Calculated properties

crystal; space group; system; functional; remark; result; experiment
CsFe2S3; C2/m; neutral S vacancy (6-fold site), 24-atom cell; HSE; -; "calculated largest gap near EF 2.324 eV; calculated energy gap between occupied and unoccupied states 2.324 eV; total spin moment per cell 0.000 μ_B; highest spin magnetic moment among all atomic sites 3.242 μ_B"; -
In3Al3P2Sb4; P1; -; HSEsol; -; "calculated largest gap near EF 0.538 eV; calculated energy gap between occupied and unoccupied states 0.538 eV"; -
Sr2Bi2O7; Imma; Y substituting for Sr (site 1 of 2), 1 in 8; GGA-PBEsol; -; "calculated largest gap near EF 0.254 eV; calculated energy gap between occupied and unoccupied states 0.000 eV"; -
trigonal Sn₂GeS₂Se₄; P3m1, #156; neutral fluorine in an interstitial position (Fᵢ), calculated in a cell of 36 atoms; HSE06+D3(BJ); -; "calculated largest gap near EF 0.239 eV; calculated energy gap between occupied and unoccupied states 0.000 eV"; -
Na2GeS3; P21/c; O substituting for S (5-fold site), 1 in 12; OFR2; -; "calculated largest gap near EF 2.682 eV; calculated energy gap between occupied and unoccupied states 2.682 eV"; -
rhombohedral Cd₂Zn₅S₆Se; R3m, #160; neutral sulfur monovacancy (V_S) (site 5 of 6), calculated in a cell of 42 atoms; SCAN0; -; "calculated largest gap near EF 2.288 eV; calculated energy gap between occupied and unoccupied states 2.288 eV"; -
stannite CCdTS; -; arsenic on the cadmium site (As_Cd), substitution level 1/4; revM06; -; "calculated largest gap near EF 0.501 eV; calculated energy gap between occupied and unoccupied states 0.000 eV"; undoped Cu2CdSnS4 (I-42m): band gap 1.38 eV
NaSrLaF6; P3; O substituting for F (next to 8 F, 1 La, 1 Na and 2 Sr), 16.7% O; AM05; -; "calculated largest gap near EF 4.618 eV; calculated energy gap between occupied and unoccupied states 0.393 eV"; -
In2Ga2PAs3; Amm2; Al substituting for In, 1 in 8; r2SCAN+rVV10; -; "calculated largest gap near EF 0.625 eV; calculated energy gap between occupied and unoccupied states 0.625 eV"; -
orthorhombic strontium stannate; Pnma, #62; -; sX-LDA; -; "calculated largest gap near EF 3.378 eV; calculated energy gap between occupied and unoccupied states 3.378 eV"; optical gap 4.06 eV (perovskite)
triclinic Nb₂MoO₈; P1, #1; zirconium on the niobium site (Zr_Nb) (site 2 of 2), substitution level 1/6; RS-DDH; -; "calculated largest gap near EF 2.683 eV; calculated energy gap between occupied and unoccupied states 0.000 eV"; -
cubic BZO; Pm3̄m, #221; -; PBEsol+U; -; "calculated largest gap near EF 3.129 eV; calculated energy gap between occupied and unoccupied states 3.129 eV"; band gap 4.97 eV (powder, 295 K, diffuse reflectance)
monoclinic GeSiN₂O; Pc, #7; chlorine on the oxygen site (Cl_O) (next to 1 Ge and 1 Si), substitution level 1/8; DD-r2SCANH; doubtful; calculated largest gap near EF 2.842 eV; -
Al6NP4As; Pm; Te substituting for P (site 4 of 4), 1 in 8; r2SCAN+SOC; -; "calculated largest gap near EF 0.300 eV; calculated energy gap between occupied and unoccupied states 0.000 eV"; -
rhombohedral Pb₂AlTaO₆; R3̄, #148; neutral antisite tantalum on the lead sublattice (Ta_Pb), calculated in a cell of 40 atoms; DSH; -; "calculated largest gap near EF 2.931 eV; calculated energy gap between occupied and unoccupied states 0.945 eV; total spin moment per cell 3 μ_B; highest spin magnetic moment among all atomic sites 1.075 μ_B"; -
Mg3CdTe4; P-4m2; -; GGA-PBEsol; -; "calculated largest gap near EF 1.821 eV; calculated energy gap between occupied and unoccupied states 1.821 eV"; Mg3CdTe4 (alloy, F-43m): band gap 2.8 eV (film)